## orthorhombic CaGe (Cmcm)
PBEsol results
cell volume per atom: 24.0 Å^3/atom

## 24R-CSi (R3m), ε_biax = -1.2% in the (0001) plane
MACE-MPA-0 (machine-learned potential) results
cell volume per atom: 10.3 Å^3/atom
experiment: unstrained CSi (24-layer polytype, R3m): volume = 10.37 Å³/atom (diffraction)